Al4Ga3Tl (space group R-3m) by GGA-PBEsol → D_calc 5.886 g/cm3, lattice parameter a 5.928 angstrom, unit-cell edge length c 14.50 angstrom, average distance d_avg from Ga to the 12 nearest atoms 2.963 angstrom, average distance d_avg from Tl to the 12 nearest atoms 2.963 angstrom
TiKSe2 (space group R3m) by GGA-PBE (remark: doubtful: it includes the strain energy of another functional's geometry) → formation enthalpy -1.16 eV atom⁻¹
AlIn2Cu3O6 (space group C2/m), (100) slab, 5.1 Å film by GGA-PBEsol → surface formation energy 1.34 J m⁻²
ordered TiAl0.5Ga0.5O3 (space group R3) by GGA-PBEsol → formation enthalpy -2.64 eV atom⁻¹
AgCo (space group R-3m), (10-10) slab, 4.6 Å film by BLYP → magnetic moment 0.89 Bohr magnetons per atom
ordered Hf0.25Zr0.75O2 (space group Amm2), point defect Sc_Zr (site 1 of 2), 1 in 6 by MACE-MPA-0 (machine-learned potential) → ΔE_sub 1.63 eV
AlGa5P5As (space group Pm) by LAK (remark: doubtful: it includes the strain energy of another functional's geometry) → formation enthalpy -0.56 eV atom⁻¹
ordered PtGe0.5Si0.5 (space group Pmma), (100) slab, 5.0 Å film by DFT-LDA → WF 5.12 eV
SnCuO2 (space group P4mm), Al substituting for Cu, 1 in 8 by PBE+D3(BJ) → lattice parameter a 3.832 angstrom, unit-cell edge length c 4.245 angstrom, average nearest-neighbor distance at the 4-coordinate dopant site 1.837 angstrom, ΔV/V (per-atom volumes) 3.473 %
TiNbBa2O6 (space group P4/mmm) by GGA-PBEsol → lattice parameter a 5.705 angstrom, unit-cell edge length c 4.039 angstrom
ordered In0.5Ga0.25Al0.25As (space group R3m), point defect Si_Ga, 1 in 4 by GGA-PBEsol → lattice parameter a 4.169 angstrom, unit-cell edge length c 40.74 angstrom, average nearest-neighbor distance at the 4-coordinate dopant site 2.450 angstrom, ΔV/V (per-atom volumes) 0.214 %
ordered WSe1.75Te0.25 (space group P3m1), neutral point defect V_Se (site 5 of 7), 36-atom cell, from the pure elements by rev-vdW-DF2 (remark: doubtful: it includes the strain energy of another functional's geometry) → energy of formation 2.87 eV
ordered Sc0.5In0.5N (space group P3m1) by PET-OMAD-S (machine-learned potential) → formation enthalpy -0.89 eV atom⁻¹
SnAgLi2 (space group F-43m) by r2SCAN+rVV10 → DOS within ~0.2 eV of E_F 0.265 states/eV per atom, average electron speed at the Fermi level 10.20 10⁵ m/s
Ga3AsSb2 (space group P3m1) by PET-MAD-S 1.6 (machine-learned potential) → volume per atom 26.9 Å³ per atom
ordered Sn0.2Si0.8C (space group R3m), neutral point defect V_Sn, 40-atom cell, from the pure elements by PW91 (remark: doubtful: it includes the strain energy of another functional's geometry) → energy of formation 3.75 eV
Sn5SiGe6 (space group P31m), neutral point defect V_Ge (site 1 of 3), 36-atom cell, from the pure elements by GGA-PBE → energy of formation 1.56 eV
WSiC2 (space group P3m1) by GGA-PBEsol → lattice parameter a 3.090 angstrom, unit-cell edge length c 5.584 angstrom, D_calc 8.484 g/cm3, mean nearest-neighbour (NN) spacing 1.931 angstrom, shortest interatomic distance d_min 1.878 angstrom
W2TaCN2 (space group Amm2), (010) slab, 17.6 Å film by r2SCAN+rVV10 (remark: doubtful: it includes the strain energy of another functional's geometry) → surface formation energy 2.98 J m⁻²
MnFe3 (space group R-3m) by r2SCAN meta-GGA → DOS within ~0.4 eV of E_F 0.887 states/eV per atom, degree of spin polarisation around E_F 36.47 %, maximum local spin moment 2.360 Bohr magnetons
FeOCl-type TiNBr, 2D form, 1 layer by vdW-DF-C09 → VBM depth below vacuum 6.08 eV
Sc2AlN3 (space group P-3m1), (10-10) surface, 10.8 Å film by GGA-PBEsol → calculated minimum vertical band gap 1.031 eV
ZnSiN2 (space group P3m1), (11-20) slab, 6.1 Å film by PW91 → calculated VBM–CBM gap 1.32 eV
NbP (space group I4_1md), (110) slab, 5.9 Å film by DFT-LDA → calculated VBM–CBM gap 0.00 eV; vs expt.: bulk NbP (non-centrosymmetric tetragonal, I41md): band gap 0 eV (metallic, no gap)